| Crystal | Space group | System | Functional | Remark | Result | experiment |
|---|---|---|---|---|---|---|
| MnTe | P63/mmc | -1% biaxial strain in the (0001) plane | AM05 | doubtful | density of states within about 0.2 eV of the Fermi level 0.383 states/eV per atom | - |
| FeNi₂ | I4/mmm, #139 | - | PBEsol | - | net magnetic moment 1.28 μB/atom | FeNi2 (alloy, Fm-3m): saturation moment per atom 1.444 μB (2 K, SQUID) |
| Sn₂GeSiO₈ | Cmmm, #65 | - | LAK | - | mean electron effective mass 0.26 m_e | - |
| ordered W₀.₂₅Mo₀.₇₅S₂ | P6̄m2, #187 | - | PBE | - | mean electron effective mass 0.65 m_e | - |